First-principles data

NbTi3O8 [C2/m], -2.4% uniaxial strain along [100]
functional: MACE-MPA-0 (machine-learned potential)
mean atomic volume: 11.1 A^3/atom

HfZrPb2O6 [P4mm]
functional: BLYP
mean atomic volume: 15.3 A^3/atom

TaN (tantalum nitride) [P6_3/mmc]
functional: r2SCAN
mean atomic volume: 10.7 A^3/atom
lab value: volume = 9.89 Å³/atom (diffraction)

EuYPt [Pnma]
functional: PBE+U
mean atomic volume: 27.8 A^3/atom

TiZrHfN3 [Imm2]
functional: PBEsol
mean atomic volume: 10.9 A^3/atom

niobium indium carbide MAX phase
functional: PET-OMAD-S (machine-learned potential)
mean atomic volume: 15.5 A^3/atom

VTiO4 [Pc], -1.5% axial strain in the [010] direction
functional: PET-OMat-S (machine-learned potential)
mean atomic volume: 10.5 A^3/atom

Mo3WS8 [Imm2], +1.5% axial strain in the [100] direction
functional: PET-OMat-S+D3(BJ) (machine-learned potential)
mean atomic volume: 17.7 A^3/atom

GaIn2S4 [P3m1]
functional: vdW-DF-C09
mean atomic volume: 24.1 A^3/atom

Sn2Mn3Ta3 [P-6m2]
functional: PBE
mean atomic volume: 16.8 A^3/atom

In4PAs2Sb [R3m], +3% biaxial strain parallel to (0001)
functional: PBEsol
mean atomic volume: 30.3 A^3/atom

ScGaBN3 [P3m1]
functional: MACE-MPA-0 (machine-learned potential)
mean atomic volume: 10.5 A^3/atom

Cd4S3Te [Amm2], +1% biaxial strain parallel to (010)
functional: Stillinger-Weber (force field)
mean atomic volume: 27.3 A^3/atom

Fe5Mn [P2/m], +1% biaxial strain parallel to (010)
functional: PET-OMat-S (machine-learned potential)
mean atomic volume: 11.4 A^3/atom

ZrHfN2 [P4/mmm], +2% biaxial strain parallel to (001)
functional: MS2
mean atomic volume: 12.0 A^3/atom

NbTiCrN3 [P3m1], -1% biaxial strain parallel to (0001)
functional: PBE
mean atomic volume: 9.6 A^3/atom

NaLaTi2O6 [Amm2]
functional: MACE-MPA-0 (machine-learned potential)
mean atomic volume: 12.0 A^3/atom

Li5TaO5 [C2/m], -0.75% uniaxial strain along [100]
functional: rVV10
mean atomic volume: 9.9 A^3/atom

Mn2PCl [P3m1]
functional: rev-vdW-DF2
mean atomic volume: 20.0 A^3/atom

ZnCdCaO3 [P3m1], -1.5% biaxial strain parallel to (0001)
functional: SevenNet-l3i5 (machine-learned potential)
mean atomic volume: 15.6 A^3/atom

LiSbO3 (lithium antimonate) [R-3]
functional: r2SCAN
mean atomic volume: 11.3 A^3/atom
lab value: LiSbO3 (Pnna): volume = 10.78 Å³/atom (diffraction)

VSSe [P3m1]
functional: PBE+D3(BJ)
mean atomic volume: 17.8 A^3/atom

rock-salt zirconium nitride [Fm-3m]
functional: LDA
mean atomic volume: 11.5 A^3/atom
lab value: volume = 11.99 Å³/atom (diffraction)

cubic hafnium oxide [Fm-3m]
functional: PBE
mean atomic volume: 11.0 A^3/atom
lab value: volume = 11.15 Å³/atom (diffraction)

GeSi2O6 [C2], +3.6% biaxial strain parallel to (010)
functional: LDA
mean atomic volume: 12.4 A^3/atom

RbNa3F4 [Cmmm], Imma ordering, 42% unlike pairs
functional: PBE+D3
mean atomic volume: 15.3 A^3/atom

CdPbS2 [P-4m2]
functional: LDA
mean atomic volume: 28.5 A^3/atom

Ti2HfBa3O9 [Cmmm], +1% axial strain in the [100] direction
functional: PBE
mean atomic volume: 13.8 A^3/atom

SnZnLi2S4 [I-42m]
functional: LDA
mean atomic volume: 20.1 A^3/atom

Sr2ZrNbO6 [P4/mmm], at 3 GPa
functional: SevenNet-l3i5 (machine-learned potential)
mean atomic volume: 14.0 A^3/atom

K2PtBr6 (potassium hexabromoplatinate(IV)) [Fm-3m], at 2 GPa
functional: MACE-MPA-0 (machine-learned potential)
mean atomic volume: 30.0 A^3/atom

beta-tin telluride
functional: CHGNet 0.3.0 (machine-learned potential)
mean atomic volume: 33.0 A^3/atom
lab value: volume = 31.55 Å³/atom (diffraction)